Simulation summary

crystal; space group; system; method; remark; result; lab value
B2Al5P7; R3m, #160; 2 GPa; CHGNet 0.3.0 (machine-learned potential); -; volume 17.5 Å³ per atom; -
Y6NbS12; R-3; -; SOGGA; doubtful: it includes the strain energy of another functional's geometry; formation energy -1.72 eV per atom; -
GeTeS4; P2/m, #10; -; MS0; doubtful: it includes the strain energy of another functional's geometry; formation energy -0.01 eV per atom; -
Sr2MgMoO6; P-1, #2; -; WC; -; calculated smallest direct gap 2.208 eV; optical gap 2.7 eV (at room temperature, from the onset of optical absorption)
CrCo8; I4/mmm, #139; -; SevenNet-0 (machine-learned potential); without LO-TO splitting; highest zone-center phonon 243 cm⁻¹; -
Cs6OSe2; P-3m1, #164; 1.5 GPa; DFT-PBEsol; doubtful; hole mass (harmonic mean over directions) 1.178 m_e; -
Pt6Al8Si; R-3, #148; -; DFT-r2SCAN; -; density of states within about 0.4 eV of the Fermi level 0.170 states/eV per atom; -
Pb6STe5; C2/m, #12; -; DFT-PBEsol; -; "lattice constant a 23.27 Å; lattice constant b 4.484 Å; lattice constant c 7.762 Å; density 8.323 g/cm³; mean distance to the nearest neighbour 3.118 Å; β of the conventional cell 109.5 °"; -
Heusler MnCo2Ge; -; -; DFT-PBEsol; doubtful: two programs disagree under PBEsol; extinction coefficient at 589 nm 3.611; -
MnFePdNi; P2/m, #10; -; PBEsol+SOC; not the ground state; magnetic moment 1.81 μB per atom; -
C8H5NiS5; P21, #4; 3 GPa; PBEsol+DMFT; -; "largest lasting moment of a d shell in the paramagnet 0.116 μB; largest instantaneous moment of a d shell 0.948 μB; mass enhancement of the quasiparticles 1.068"; -
BaPbTa2O6; P4/mmm, #123; +2% (001) biaxial strain; DFT-PBEsol; -; volume 13.8 Å³ per atom; -
Fe7Al2; P-3m1, #164; 2.5 GPa; OFR2; -; magnetic moment 1.65 μB per atom; -
KBe2BO3H2; R32, #155; -; SevenNet-l3i5 (machine-learned potential); doubtful: it relaxed to a cell whose proportions differ from the given one's by over 8%; bulk modulus 58 GPa; -
KBa2O6I; R-3; +1.6% uniaxial strain along [11-20]; DFT-r2SCAN; -; volume 16.3 Å³ per atom; -
K2PdHg2Cl8; C2/m, #12; +3% biaxial strain in (100), no Poisson relaxation; GLLB-SC; -; electron effective mass 2.69 electron masses; -
Sc2PtAl4Ge2; I4/mmm, #139; -; DFT-r2SCAN; -; formation energy -0.74 eV per atom; -
Na2AuCoO4; Pm, #6; -2% (100) biaxial strain; CHGNet 0.3.0 (machine-learned potential); -; volume 14.1 Å³ per atom; -
Ru2Co3PtAl6; P4/mmm, #123; -; DFT (LDA); -; magnetic moment 0.00 μB per atom; -
SrTaO2; C2/m, #12; -; DFT-r2SCAN; -; mean distance from the Sr site to its 6 nearest neighbours 2.550 Å; -
Fe3CuO; Pm-3m, #221; -; PET-OMat-S (machine-learned potential); -; bulk modulus 85 GPa; -
Ti4MoIr3; I4/mmm, #139; -; DFT-PBEsol; -; formation energy -0.79 eV per atom; -
YScTe4; C2, #5; -; DFT-r2SCAN; -; "density of states within about 0.4 eV of the Fermi level 0.349 states/eV per atom; energy relative to the C2/c order 0.642 meV/atom"; -
LiMnBi; P4/nmm, #129; cell parameters taken from LiMnSb; DFT-PBEsol; -; calculated band gap 0.00 eV; -
Si5Te6; C2/m, #12; -; DFT-HSE06; doubtful: it includes the strain energy of another functional's geometry; formation energy 0.19 eV per atom; -
Cd7Sn2; P-31m, #162; -; MACE-MPA-0 (machine-learned potential); -; volume 24.5 Å³ per atom; -
Pd2NiIn; P4/mmm; -; MACE-MPA-0 (machine-learned potential); -; volume 15.5 Å³ per atom; -
wolframite-type MgWO4; P2/c; -; DFT-PBEsol; without LO-TO splitting; highest zone-center phonon 902 cm⁻¹; "highest zone-centre phonon 916.8 cm⁻¹ (wolframite, 298 K, highest Raman-active mode, Ag; infrared modes not listed, Raman spectroscopy)"
MnGaGe; P4/nmm, #129; +3.6% (001) biaxial strain; WC; -; calculated band gap 0.00 eV; -
MnFe2Zn; P4/mmm, #123; -; SevenNet-0 (machine-learned potential); -; bulk modulus 149 GPa; -
Ru2As3Bi; Pm, #6; -; DFT-r2SCAN; doubtful: the gap is so narrow that the bands may be crossed or inverted; calculated band gap 0.13 eV; -
Pb4SbAsBr2; I-4m2, #119; +3% (001) biaxial strain; MS0; -; volume 33.9 Å³ per atom; -